Calculated properties

When Tl₄BaTe₃ (thallium barium telluride) (P4/ncc) is calculated with r2SCAN+rVV10, the mean atomic volume is 35.3 Å³ per atom.
When CsMgF3 (P63/mmc) is calculated with HSE06, the mean atomic volume is 18.4 Å³ per atom.
We ran r²SCAN on Zn(NH₂)Cl (Pna2₁) and found that its mean atomic volume is 13.3 Å³ per atom.
When V₃Ru₃Os₂CuGe (R3m) is calculated with r²SCAN, the mean atomic volume is 13.3 Å³ per atom.
We ran r2SCAN+rVV10 on Sc₃Te₂Se (I4/mmm) and found that its mean atomic volume is 23.6 Å³ per atom.
When CsCl-type ScIr is calculated with PBEsol, the mean atomic volume is 16.2 Å³ per atom. Experimentally, ScIr (Pm-3m) has a volume of 16.48 Å³/atom (diffraction).
When Tl6PbBr8 (R-3) is calculated with r2SCAN+rVV10, the mean atomic volume is 35.1 Å³ per atom.
We ran r²SCAN on Li2PdAu (P4/mmm) and found that its mean atomic volume is 14.1 Å³ per atom.
When Cs₂Ag₂Cu₂TaVTe₈ (P2) is calculated with r2SCAN+rVV10, the mean atomic volume is 36.3 Å³ per atom.
We ran HSE06 on ordered Cd₀.₅Zn₀.₅As₂ (F222) and found that its mean atomic volume is 23.5 Å³ per atom.
We ran PBEsol on the Sc-Hf-Nb compound ScHfNb₄ (P3̄m1) and found that its mean atomic volume is 18.7 Å³ per atom.
We ran r²SCAN on LaY(BF₄)₆ (R3̄) and found that its mean atomic volume is 14.7 Å³ per atom.
We ran r2SCAN+rVV10 on TlBiW₂O₈ (thallium bismuth tungsten oxide) (C2/c) and found that its mean atomic volume is 13.7 Å³ per atom.
We ran r²SCAN on YCCl (C2/m) and found that its mean atomic volume is 20.5 Å³ per atom.
We ran r²SCAN on dimolybdenum boride (Fddd) and found that its mean atomic volume is 12.2 Å³ per atom. When Mo2B (I4/mcm) is measured, the volume is 12.15 Å³/atom (diffraction).
When Be₃Nb₂N₄ (beryllium niobium nitride) (P3̄m1) is calculated with r²SCAN, the mean atomic volume is 8.6 Å³ per atom.